First-principles data

At the PBE+D3(BJ) level, Mo4S3Se5 [No. 6] (uniaxially strained by +0.5% along [100]) shows a mean atomic volume of 18.9 Å³/atom.
At the DFT-PBEsol level, Sr2TiTaO6 [P4/mmm] shows a lattice constant a of 3.967 Å, a length of lattice vector c of 7.938 Å, a crystallographic density Dx of 6.646 g/cc, an average distance from each atom to its closest neighbor of 2.126 Å, a min. O–1NN distance of 1.983 Å and a longest O–neighbour distance in the first coordination sphere of 1.986 Å.
At the DFT-PBEsol level, Ba2SnTiO6 [No. 225] shows a crystallographic density Dx of 6.728 g/cc, an average distance from each atom to its closest neighbor of 2.160 Å, a lattice constant a of 8.095 Å and an average distance from the Ba site to its 8 nearest neighbors of 2.862 Å.
According to DFT (r2SCAN), Y6ScGaN8 [No. 10] (biaxially strained by +2.4% in the (001) plane) (remark: doubtful) has a conduction-band effective mass of 0.26 m₀.
According to r²SCAN+rVV10, Mo3ReS5Se3 [No. 6] (biaxially strained by -1.5% in the (001) plane) (remark: doubtful: the cell may not be fully relaxed) has a density of states within about 0.4 eV of the Fermi energy of 0.252 states/eV per atom.
According to PBE+D3(BJ), AuCu2I3 [P3m1] has a computed minimum direct band gap of 0.580 eV.
At the DFT-PBEsol level, RbLaAu4O8 [No. 82] (biaxially strained by -2.4% in the (001) plane) shows a lattice constant a of 6.132 Å, a length of lattice vector c of 10.36 Å, a crystallographic density Dx of 9.719 g/cc, an average distance from each atom to its closest neighbor of 2.082 Å, a min. Au–1NN distance of 1.993 Å and a longest Au–neighbour distance in the first coordination sphere of 2.008 Å.
According to PET-MAD-S 1.6 (machine-learned potential), Mg2Zn4S3Se3 [No. 156] has a second-order elastic constant C44 of 19.90 GPa, a VRH Poisson's ratio of 0.315, a polycrystalline longitudinal sound velocity of 4.869 km s⁻¹, a polycrystalline shear wave velocity of 2.530 km s⁻¹ and a Debye temperature ΘD from the average sound velocity of 299.9 K.
Experiment gives Si0.5Ge0.5 (alloy, amorphous) an optical gap of 1.43 eV (film, hydrogenated a-Si,Ge:H, about 50 at.% Ge, magnetron sputtered, Tauc plot). At the GFN1-xTB (tight binding) level, SiGe [No. 187] (pressure: 0.5 GPa) (remark: doubtful: the gap is so narrow that the bands may be crossed or inverted) shows a computed energy gap of 0.12 eV.
At the PET-MAD-S 1.6 (machine-learned potential) level, Nb4AsP3 [No. 9] (Cc ordering, 38% unlike pairs) shows a mean atomic volume of 16.4 Å³/atom.
In the lab, AlSb (F-43m) shows a volume of 28.86 Å³/atom (diffraction). According to PET-MAD-S 1.6+D3(BJ) (machine-learned potential), aluminum antimonide (AlSb) [No. 216] has a mean atomic volume of 29.1 Å³/atom.
In experiments on AlN (F-43m), the highest zone-centre phonon is 646 cm⁻¹ (film, infrared spectroscopic ellipsometry). At the DFT-PBE level, wurtzite AlN [P63mc] (+1.6% uniaxial strain along [0001], other dimensions held) (remark: without LO-TO splitting) shows a maximum zone-center phonon frequency (no LO-TO splitting) of 689 cm^-1.
According to PBE+D3(BJ), Ca4BiI5 [No. 139] has a lattice constant a of 6.261 Å, a length of lattice vector c of 20.83 Å, a crystallographic density Dx of 4.083 g/cc and an average distance from each atom to its closest neighbor of 3.108 Å.
As measured, unstrained CoGe (P213) has a band gap of 0 eV (metallic, no gap). According to DFT-PBEsol, B20 CoGe [P213] (+3.6% shear strain between [001] and [110]) has a computed energy gap of 0.00 eV.
At the PET-OMat-S (machine-learned potential) level, Ca3Mg3Gd2 [No. 166] (biaxially strained by -1.2% in the (0001) plane) shows a strain energy of 1.954 meV/atom and an average in-plane stress (tensile positive) of -0.816 GPa.
According to DFT-PBEsol, CsLuC2O6 [No. 15] (uniaxially strained by -2% along [100]) (remark: doubtful) has a hole effective mass mh* harmonically averaged over directions of 2.566 m₀.